{"formula": "BC4Cu2I2N", "sg": "C2, no. 5", "xc": "HSE06 hybrid DFT", "calculated band gap [eV]": 0.16}
{"formula": "In2NZr6", "sg": "Fm-3m, no. 225", "xc": "r2SCAN meta-GGA", "calculated band gap [eV]": 0.00}
{"formula": "Sr2CaWO6", "sg": "P21/c", "xc": "HSE06 hybrid DFT", "calculated band gap [eV]": 4.70, "experiment": "band gap = 3.51 eV (double perovskite, powder, optical gap quoted from earlier work)"}
{"formula": "SbSe2Tl", "sg": "P-1, no. 2", "xc": "HSE06 hybrid DFT", "calculated band gap [eV]": 1.31, "experiment": "SbSe2Tl (monoclinic, P21): band gap = 0.82 eV (single crystal)"}
{"formula": "S10Se5Si4Sn8Te", "sg": "P1, no. 1", "xc": "G0W0 with spin-orbit coupling", "calculated band gap [eV]": 2.37}
{"formula": "AsIn4Te3", "sg": "Pm-3m, no. 221", "xc": "r2SCAN meta-GGA", "calculated band gap [eV]": 0.00}
{"formula": "Be2HP", "sg": "Pm, no. 6", "xc": "r2SCAN+rVV10", "calculated band gap [eV]": 2.59}
{"formula": "sodium ditungstate (Na2W2O7)", "sg": "Cmc2_1, no. 36", "xc": "DD-r2SCANH with spin-orbit coupling", "calculated band gap [eV]": 4.36}
{"formula": "CsF2NbO2", "sg": "Pc, no. 7", "xc": "r2SCAN meta-GGA", "calculated band gap [eV]": 3.07}
{"formula": "Ba2MoO5", "sg": "P212121", "xc": "r2SCAN meta-GGA", "calculated band gap [eV]": 3.05}
{"formula": "lithium scandium tetrafluoride (LiScF4)", "sg": "I4_1/a, no. 88", "xc": "HSE06 hybrid DFT", "calculated band gap [eV]": 8.84}
{"formula": "Al3Co2Lu", "sg": "P6/mmm, no. 191", "xc": "r2SCAN meta-GGA", "calculated band gap [eV]": 0.00}